{"compound": "ZnCdTe2", "space_group": "P-4m2", "system": "+1.5% uniaxial strain along [110]", "method": "bond-order (force field)", "average volume per atom [Å^3/atom]": 31}
{"compound": "YPdGeSi", "space_group": "Cmcm", "method": "DFT (PBEsol)", "density of states N(E) averaged over approximately EF ± 0.2 eV [states/eV per atom]": 0.314}
{"compound": "Co4PtRh3", "space_group": "R3m", "system": "constrained to the Co4PtMn3 lattice", "method": "DFT (PBEsol)", "magnetization M [μB per atom]": 0.8}
{"compound": "LaHg2Cd", "space_group": "Fm-3m", "system": "constrained to the LaHg2Tl lattice", "method": "DFT (PBEsol)", "bulk modulus [GPa]": 51}
{"compound": "titanite-type CaGe2O5", "space_group": "C2/c", "system": "biaxial ε∥ = -2.4%, (100) plane", "experimental value": "unstrained CaGe2O5 (P1): volume 11.28 Å³/atom (diffraction)", "method": "DFT (PBEsol)", "average volume per atom [Å^3/atom]": 11}
{"compound": "VW3Se8", "space_group": "Imm2", "method": "WC", "remark": "doubtful: it includes the strain energy of another functional's geometry", "formation energy from the elements [eV atom⁻¹]": -0.6}
{"compound": "WOs3", "space_group": "Pmmn", "method": "r2SCAN+rVV10", "density of states N(E) averaged over approximately EF ± 0.2 eV [states/eV per atom]": 0.761}
{"compound": "MoMn2Al5", "space_group": "I4/mmm", "method": "optB86b-vdW", "magnetization M [μB per atom]": 0.5}